SiO2 [Pccn] (+3% biaxial strain in the (100) plane) was studied in DFT-r2SCAN, where its average volume per atom equals 14 Å3/atom. When unstrained SiO2 (P3221) is measured, the volume is 12.57 Å³/atom (diffraction).